Calculated properties

formula; space group; case; method; remark; result; measured
PtAl3; Cmcm; neutral Al vacancy (3-fold site), 32-atom cell, Al-rich; r²SCAN; -; E_form 1.3 eV; -
Zr2Fe8Si3Ge; Amm2; -; r²SCAN; doubtful; "highest Gamma-point phonon wavenumber of the calculated cell 436.1 cm^-1; mixing enthalpy with respect to P42/mnm ZrFe4Si2 and P42/mnm ZrFe4Ge2 0.665 meV per atom"; -
BaZnGe; P63/mmc; (11-20) surface, 8.8 Å film; MS-B86bl; -; ionisation energy 2.8 eV; -
Sc6SiS5; C2/m; -; DFT-LDA; -; density of electronic states g(E) within roughly 0.4 eV on either side of the Fermi level 0.444 states/eV per atom; -
BaSrMgIn (110); F-43m; thickness t = 5.8 Å; vdW-DF; -; workfunction 1.4 eV; -
La2Rh3Co2B4; Fmmm; neutral rhodium-on-lanthanum antisite defect, 33-atom supercell; vdW-DF-cx; -; density of electronic states g(E) within roughly 0.4 eV on either side of the Fermi level 0.371 states/eV per atom; -
YScGa (100); P4/nmm; thickness t = 12.7 Å; r²SCAN; -; surface energy 1.3 J m-2; -
Ca2IrO4; Cmmm; -; vdW-DF2; -; density of electronic states g(E) within roughly 0.4 eV on either side of the Fermi level 0.438 states/eV per atom; -
Ba3ScSn2O9; P-3m1; fluorine-for-oxygen substitution (next to 2 Sn), 1 out of 18; GGA-PBEsol; -; density of electronic states g(E) within roughly 0.4 eV on either side of the Fermi level 0.474 states/eV per atom; -
MgPtPdAu; Pmmm; neutral palladium-on-platinum antisite defect, 32-atom simulation cell, with respect to the elemental phases; HSE; doubtful: it includes the strain energy of another functional's geometry; E_form -0.1 eV; -
Ca8Sb5Te; I-4; As substituting for Sb (site 1 of 2), 1 in 10; GGA-PBEsol; -; density of electronic states g(E) within roughly 0.4 eV on either side of the Fermi level 0.456 states/eV per atom; -
Hg3ZnTe4; I-42m; (100) surface, 9.6 Å film; GGA-PBEsol; -; surface energy 0.4 J m-2; -
Sr2Zn3Al; P-6m2; -; AM05; -; density of electronic states g(E) within roughly 0.4 eV on either side of the Fermi level 0.632 states/eV per atom; -
MoP; Pnma; -; HSE; -; formation energy per atom -0.6 eV per atom; -
MnHgC4N4Se4; I-4; gallium-for-carbon substitution, 1 out of 8; HSE; -; "calculated highest occupied to lowest unoccupied eigenvalue gap 1.589 eV; M_tot per cell 7 μ_B; maximum spin magnetic moment on a single atom 4.440 μ_B"; -
Y8Ti; I4/mmm; -; HSE; -; calculated energy gap 0.0 eV; -
Y5Ge3; P6_3/mcm; platinum-for-germanium substitution, 1 out of 12; r²SCAN; -; "lattice constant a 8.477 Å; unit-cell parameter c 6.458 Å; average distance from the dopant site to its 11 nearest neighbors 3.202 Å; change in cell volume per atom 0.027 %"; -
IrSi; P21/c; (100) surface, 8.4 Å film; GGA-PBEsol; -; workfunction 5.0 eV; IrSi (Pnma): work function = 5.08 eV (photoemission in UHV)
SrHfO3; Cmcm; rhodium-for-strontium substitution (4-fold site), 1 out of 8; r2SCAN+D3(BJ)-ATM; -; "M_tot per cell 3 μ_B; maximum spin magnetic moment on a single atom 2.206 μ_B"; -
Na4SnSe4 (001); P-42_1c; thickness t = 10.9 Å; r²SCAN; -; ionisation energy 5.9 eV; -
BiSe2Cl4; P-1; -; rev-vdW-DF2; -; formation energy per atom -0.7 eV per atom; -
In2AlP3; P2_1; neutral vacancy on the phosphorus sublattice (next to 3 Al and 1 In), 24-atom supercell; BEEF-vdW; -; calculated highest occupied to lowest unoccupied eigenvalue gap 0.000 eV; -
Y6LaSbO12; R-3; -; TM; -; m_e* 1.24 m0; -
Y3As2Bi (10-10); P-3m1; thickness t = 3.6 Å; WC; doubtful; workfunction 3.9 eV; -